{"formula": "rock salt lanthanum monotelluride", "sg": "No. 225", "case": "(110)-plane biaxial strain: -1.5%", "xc": "GGA-PBEsol", "volume per atom [Å³ per atom]": 32.1, "lab value": "unstrained LaTe (Fm-3m): volume = 33.32 Å³/atom (diffraction)"}
{"formula": "orthorhombic CuAl4", "sg": "No. 68", "case": "under an applied pressure of 5 GPa", "xc": "MACE-MPA-0 (machine-learned potential)", "remark": "doubtful: it relaxed to a cell whose proportions differ from the given one's by over 8%", "volume per atom [Å³ per atom]": 16.0}
{"formula": "body-centered cubic elemental tantalum", "xc": "RPBE", "volume per atom [Å³ per atom]": 18.6, "lab value": "volume = 18.01 Å³/atom (diffraction)"}
{"formula": "orthorhombic SrPbHfTiO6", "sg": "No. 47", "case": "(001)-plane biaxial strain: +1.5%", "xc": "GGA-PBEsol", "volume per atom [Å³ per atom]": 13.1}